Experimentally, unstrained Se2 W1 (P63/mmc) has a volume of 20.15 Å³/atom (diffraction). r2SCAN+D3(BJ) gives Se2 W1 (P-6m2) (+1.5% biaxial strain in the (0001) plane) a cell volume per atom of 21.7 Å3/atom. DFT-r2SCAN predicts that C6 Fe2 Y1 (P6/mmm) (on the lattice of YFe2O6) has a DOS within ~0.2 eV of E_F of 0.388 states/eV per atom, a spin polarisation of the electronic states near the Fermi level of 16.06 % and a largest on-site spin moment of 3.213 Bohr magnetons. DFT-PBEsol gives MnGa4 (Im-3m) a cell volume per atom of 17.0 Å3/atom. r2SCAN+rVV10 predicts that In2 Mg3 Ru2 (R-3m) has a cell volume per atom of 17.8 Å3/atom. rVV10 gives O5 Ta2 (C2/m) a CBM effective mass of 0.44 m_0. DFT-PBEsol gives Ge6 Pt7 Ti4 (Im-3m) (at 2.5 GPa) a DOS within ~0.4 eV of E_F of 0.875 states/eV per atom, a spin polarisation of the electronic states near the Fermi level of 23.07 % and a largest on-site spin moment of 0.580 Bohr magnetons. DFT (LDA) gives Ge2TeSe (P4/mmm) (+1% uniaxial strain along [110], other dimensions held) a ΔE vs. the undeformed cell of 1.237 meV atom⁻¹ and a uniaxial stress (tension positive) of 1.840 GPa. DFT-r2SCAN predicts that Al7 Ca1 Ir2 (I4/mmm) has a cell volume per atom of 17.8 Å3/atom. r2SCAN-L gives Fe4 Ni1 Pt4 (I4/mmm) (at 16 GPa) a DOS within ~0.2 eV of E_F of 0.934 states/eV per atom, a spin polarisation of the electronic states near the Fermi level of -53.26 % and a largest on-site spin moment of 2.807 Bohr magnetons. HSE06+D3 predicts that C5H8Se3 (C2/c) has a cell volume per atom of 13.5 Å3/atom. DFT-r2SCAN predicts that Al4GeSb2Se (I-42m) (on the lattice of Ga4GeSb2Se) has a single-crystal elastic constant C33 of 92.22 GPa, a single-crystal elastic constant C44 of 42.88 GPa, a ν_H of 0.264, a polycrystalline P-wave velocity of 5.150 km/s, a polycrystalline shear wave velocity of 2.917 km/s and an elastic Debye temperature θ_D of 324.6 K. DFT-r2SCAN predicts that MnP-type ZrTe (Pnma) has a largest Zr–ligand distance in the first coordination shell of 3.246 Å. DFT-HSE06 gives CsRb3Gd4S8 (R-3m) a net spin moment of 1.75 μB per atom. DFT-PBEsol gives Ir1 Mn1 Ni1 Ti1 (P42/mmc) (remark: doubtful: it relaxed to a cell whose proportions differ from the given one's by over 8%) a net spin moment of 0.57 μB per atom. PBEsol+DMFT gives Al1 N1 V3 (Cmcm) a largest paramagnetic-state d-shell local moment at long times of 0.268 Bohr magnetons, a largest instantaneous d-shell magnetic moment of 1.873 Bohr magnetons and a quasiparticle mass enhancement of 1.373. r2SCAN+SOC predicts that Br6 Tl2 W1 (Fm-3m) (-3% biaxial strain in the (111) plane, other dimensions held) has a DOS within ~0.2 eV of E_F of 0.912 states/eV per atom, a ΔE vs. the undeformed cell of 9.175 meV atom⁻¹ and an avg. in-plane stress (+ = tension) of -1.807 GPa. RPA@r2SCAN gives Ag1 Hf1 Zr1 (P4/mmm) an E − E(P4/nmm) of -7.40 meV atom⁻¹. DFT (LDA) predicts that Au4 Ge1 Li4 (I4/mmm) has a cell volume per atom of 15.5 Å3/atom. PET-OMat-S (machine-learned potential) gives Ca2 N2 Ni1 (C2/m) a Voigt–Reuss–Hill shear modulus of 42.27 GPa, an E_Hill of 106.5 GPa, a ν_H of 0.260, a polycrystalline P-wave velocity of 6.014 km/s, a polycrystalline shear wave velocity of 3.425 km/s and an elastic Debye temperature θ_D of 455.7 K. DFT-PBEsol predicts that Ca1 Fe1 Os1 P2 (I-4m2) has a formation energy of -0.79 eV per atom. DFT (LDA) predicts that Au1 Ga3 Ge2 Sc3 (P-62m) has a formation energy of -0.68 eV per atom. PET-OMat-S (machine-learned potential) predicts that Co7 Na4 O16 (P21) (remark: without LO-TO splitting) has an ω_max(Γ) of 661 cm-1. DFT-r2SCAN gives Mn1 Ni15 (Pm-3m) a net spin moment of 0.80 μB per atom. DFT-r2SCAN gives ZrTaPt8 (Cmmm) (on the lattice of ZrTaAu8) a calculated band gap of 0.00 eV. DFT-HSE06 predicts that Ba2ScBiO6 (Fm-3m) (remark: doubtful) has a CBM effective mass of 0.53 m_0. B1WC predicts that Cd2 S1 Se2 Te1 Zn2 (Amm2) has a calculated minimum direct energy gap of 1.267 eV. DFT-r2SCAN predicts that Ca1 N2 Zr1 (R-3m) (on the lattice of SrZrN2) (remark: without LO-TO splitting) has an ω_max(Γ) of 558 cm-1. DFT (LDA) gives SnGeSeTe (Pm) (-1.5% biaxial strain in the (001) plane) a cell volume per atom of 25.6 Å3/atom. DFT-r2SCAN predicts that double perovskite Ba2YNbO6 (+2.4% biaxial strain in the (001) plane) has a ΔE vs. the undeformed cell of 15.86 meV atom⁻¹ and an avg. in-plane stress (+ = tension) of 6.944 GPa. PBEsol+SOC gives Co8 Cr2 Ga1 In5 (I4/mmm) a net spin moment of 0.47 μB per atom. DFT-r2SCAN gives B2 Ba1 O4 (R3c) (+2% uniaxial strain along [0001]) a ΔE vs. the undeformed cell of 0.780 meV atom⁻¹ and a uniaxial stress (tension positive) of 0.881 GPa. PET-OMAD-S+D3(BJ) (machine-learned potential) predicts that CH3F2NOS (P-1) (remark: without LO-TO splitting) has an ω_max(Γ) of 3051 cm-1.